Simulation summary

Compound	Symmetry	Functional	V/N [Å³/atom]	lab value
CaRhFeAs2	F222	r2SCAN meta-GGA	17.6	-
Sn₄Pb₄Se₂TeS₅	No. 71	DFT (PBEsol)	26.3	-
Cu₂TeCl₆	No. 148	r2SCAN+D3(BJ)	23.5	-
plumboselite (Pb₃SeO₅)	-	rVV10	18.8	volume 18.11 Å³/atom (diffraction)